1. Na3H6TaO7 (R3), +0.8% biaxial strain in the (0001) plane: r²SCAN calculated band gap Eg 4.88 eV
2. MgH2MoO5 (P-1), +1% uniaxial strain along [001]: PBE0@PBE calculated band gap Eg 6.57 eV
3. stannic oxide, atomically thin sheet: PBEsol calculated band gap Eg 2.79 eV
4. Cd5S2SeTe2 (I-4m2), +2.4% uniaxial strain along [001]: PBE calculated band gap Eg 0.29 eV
5. CoCuZn4Hg4 (Cmm2, No. 35), -3.6% uniaxial strain along [100], other dimensions held: PBE calculated band gap Eg 0.00 eV
6. NaSbN2 (R-3m, No. 166): GW (G0W0@PBE) calculated band gap Eg 2.63 eV
7. ScInN2 (R-3m), -0.8% biaxial strain in the (0001) plane: HSE03 calculated band gap Eg 2.83 eV
8. In2Ga5As7 (P1), -2.4% biaxial strain in the (100) plane: r²SCAN calculated band gap Eg 0.61 eV
9. ordered Cd0.5Zn0.5Se (P3m1, No. 156): r²SCAN+D3(BJ) calculated band gap Eg 1.13 eV [expt.: Cd0.5Zn0.5Se (alloy, F-43m): band gap 2.1 eV (experimental value quoted from Adachi's 2009 compilation)]
10. Bi2SeTe2, sheet, +2% uniaxial strain in its plane, at right angles to a shortest lattice vector, other dimensions held: HSE06@PBE calculated band gap Eg 1.39 eV
11. NaNbS2 (P63/mmc, No. 194), +3% biaxial strain in the (10-10) plane: HSE06@PBE calculated band gap Eg 0.83 eV
12. Pb2ZnS3 (P-3m1, No. 164): WC (remark: doubtful: the gap is so narrow that the bands may be crossed or inverted) calculated band gap Eg 0.03 eV